First-principles data

DFT-PBEsol gives InSc₂Al₂N₅ (Imm2) a theoretical E_g of 2.07 eV.
DFT-PBEsol gives Hf₂WGa₃ (R-3m) a theoretical E_g of 0.00 eV.
DFT-HSE06 predicts that BeCu₂Br₄ (I-42m) has a theoretical E_g of 3.62 eV.
LDA (VWN) predicts that In₃Te₄ (R-3m) has a theoretical E_g of 0.00 eV.
r²SCAN+D4 gives AlB₄N₅ (Imm2) (+1% biaxial strain parallel to (001)) a theoretical E_g of 3.80 eV.
DFT-HSE06 gives ZnHfO₃ (R3c) a theoretical E_g of 5.34 eV.
DFT-HSE06 gives SiCN2 (Pmn21) (+1% biaxial strain in the (001) plane) a theoretical E_g of 2.79 eV.
DFT (LDA) predicts that CaCN₂ (R-3m) has a theoretical E_g of 3.44 eV.
sX-LDA predicts that MgZn2N2 (P-3m1) (-1% biaxial strain in the (0001) plane) has a theoretical E_g of 1.21 eV.
When MgTe (β, wurtzite, P63mc) at ambient pressure is measured, the band gap is 3.49 eV (direct). DFT-PBEsol predicts that wurtzite MgTe (P6₃mc) (2 GPa) has a theoretical E_g of 2.61 eV.
LAK gives CdPbF₆ (R-3) (-1.5% biaxial strain parallel to (0001)) a theoretical E_g of 3.12 eV.
M06-SX gives Pd₃In (Pm-3m) a theoretical E_g of 0.00 eV.
DFT-HSE06 predicts that AgZnInSe3 (Cm) has a theoretical E_g of 0.94 eV.
MS-B86bl predicts that NbTaS₃Te (P3m1) has a theoretical E_g of 0.00 eV.
DFT-PBEsol gives RbO2Cl (Cmcm) (on the lattice of CsO2Cl) a theoretical E_g of 2.37 eV.
DFT-HSE06 gives CsCl-type CaPd (Pm-3m) a theoretical E_g of 0.00 eV.
WC predicts that Mg2SrS3 (P-3m1) has a theoretical E_g of 2.43 eV.
DFT-HSE06 gives MgSn₂As₂ (C2/m) a theoretical E_g of 0.00 eV.
DFT-HSE06 predicts that SrScS₂Cl (C2/m) has a theoretical E_g of 2.97 eV.
r²SCAN+rVV10 predicts that LiZnNO₄ (I-4) has a theoretical E_g of 4.97 eV.
HISS+SOC predicts that LuAlSi₂O₇ (C2) has a theoretical E_g of 7.75 eV.
DFT-PBEsol predicts that RbSrBi (P4/nmm) has a theoretical E_g of 0.68 eV.
DFT-HSE06 gives TiPdIn (Cmcm) (same cell size and shape as HfPdIn) a theoretical E_g of 0.00 eV.
r²SCAN+D3(BJ) gives CdInPTe (R3m) a theoretical E_g of 0.19 eV.
HISS gives Sn2SSeTe2 (R3m) a theoretical E_g of 0.00 eV.
PBEsol+DMFT predicts that TiIrAl2 (Cmmm) has a theoretical E_g of 0.00 eV.
As measured, NbS2 (P63/mmc) has a band gap of 0 eV (a metal, no gap). HSE06+D3(BJ) predicts that NbS2 (R-3m) has a theoretical E_g of 0.00 eV.
HISS predicts that Ti₃N (R-3c) has a theoretical E_g of 0.00 eV.
HLE17 gives CuAgIn₂S₂Se₂ (P1) a theoretical E_g of 0.78 eV.
DFT-PBEsol predicts that Fe₆PbSi (P4/mmm) has a theoretical E_g of 0.00 eV.
optB86b-vdW gives Pd₄InGaAl₄ (C2/m) (under uniaxial strain of -3% in the [001] direction, other dimensions fixed) a theoretical E_g of 0.00 eV.
In experiments on Sn3N4 (Fd-3m), the band gap is 1.55 eV (γ, spinel). B3PW91 gives γ-Sn₃N₄ a theoretical E_g of 1.96 eV.